Sr2Bi2O7 [Imma, No. 74], +1% biaxial strain in the (010) plane by MACE-MPA-0 (machine-learned potential) -> cell volume per atom 16 Å³/atom
ScCo3Al4 [Im-3m, No. 229] by r²SCAN -> cell volume per atom 13 Å³/atom
YScAg4 [C2/m] by PET-OMat-S (machine-learned potential) -> cell volume per atom 20 Å³/atom
ordered Mg0.5Hg0.5Se0.25S0.75 [Pm, No. 6] by PET-OMAD-S (machine-learned potential) -> cell volume per atom 25 Å³/atom
Gd2Ir3Ga [R-3m, No. 166] by SevenNet-l3i5 (machine-learned potential) -> cell volume per atom 18 Å³/atom
ZrRh2Zn [Fm-3m] by PET-OMAD-S (machine-learned potential) -> cell volume per atom 15 Å³/atom
SrAu2ZnSn [I-4m2, No. 119] by PET-MAD-S 1.6 (machine-learned potential) -> cell volume per atom 23 Å³/atom
MoRu2 [Cmcm, No. 63] by MACE-MPA-0 (machine-learned potential) -> cell volume per atom 15 Å³/atom
InB3P2Sb2 [P3m1] by PET-OMat-S (machine-learned potential) -> cell volume per atom 18 Å³/atom
Li2MgGeSe4 [I-4, No. 82] by HSE06 -> cell volume per atom 24 Å³/atom
SrCaMo2O8 [I-4] by GGA-PBEsol -> cell volume per atom 14 Å³/atom
W3Ta [P4/mmm, No. 123] by EAM (force field) -> cell volume per atom 16 Å³/atom
KInO2 [P-3m1] by r²SCAN -> cell volume per atom 15 Å³/atom
Zr3Hf3Ge2Si [P-62m, No. 189] by rMS-RPBEl -> cell volume per atom 20 Å³/atom
ordered CdSnAs0.5Sb1.5 [C2, No. 5] by SevenNet-l3i5 (machine-learned potential) -> cell volume per atom 35 Å³/atom
InSe [Pnnm, No. 58] by LDA (remark: doubtful: it relaxed to a cell whose proportions differ from the given one's by over 8%) -> cell volume per atom 25 Å³/atom
AlN [F-43m, No. 216], -1% uniaxial strain along [110] by MEAM (force field) -> cell volume per atom 10 Å³/atom; vs experiment: unstrained AlN (P63mc): volume = 10.43 Å³/atom (diffraction)
Li3AlGa2O6 [P-31m, No. 162] by r²SCAN -> cell volume per atom 9 Å³/atom
MgTiAgIn [P4mm, No. 99] by vdW-DF -> cell volume per atom 20 Å³/atom
TlGaAl3As5 [Imm2, No. 44] by LDA -> cell volume per atom 24 Å³/atom
PdZn7 [Fm-3m] by GGA-PBEsol -> cell volume per atom 14 Å³/atom
Ti3Rh2Ag [P4/mmm] by GGA-PBEsol -> cell volume per atom 15 Å³/atom
YPtPdIn [F-43m, No. 216] by PET-OMat-S (machine-learned potential) -> cell volume per atom 20 Å³/atom
Pd4PtAg4 [I4/mmm, No. 139] by r2SCAN+rVV10 -> cell volume per atom 16 Å³/atom
Heusler HfPd2Sn [Fm-3m], -0.8% biaxial strain in the (001) plane by GGA-PBEsol -> cell volume per atom 17 Å³/atom
ordered CdS0.5Te0.5 [I4_1/amd, No. 141] by LAK -> cell volume per atom 26 Å³/atom
NbW4Mo [Amm2, No. 38] by r²SCAN -> cell volume per atom 16 Å³/atom
Be3ZnSe4 [P-43m], +0.5% biaxial strain in the (110) plane by GGA-PBEsol -> cell volume per atom 18 Å³/atom
BaMoF6 [R-3m, No. 166] by HSE06 -> cell volume per atom 15 Å³/atom
ordered Hf0.75Ti0.25P [P3m1, No. 156], at 2.5 GPa by r²SCAN -> cell volume per atom 17 Å³/atom
LuSi [Cmcm, No. 63] by r²SCAN -> cell volume per atom 20 Å³/atom
Gd2CN2O2 [P-3m1, No. 164] by r²SCAN -> cell volume per atom 15 Å³/atom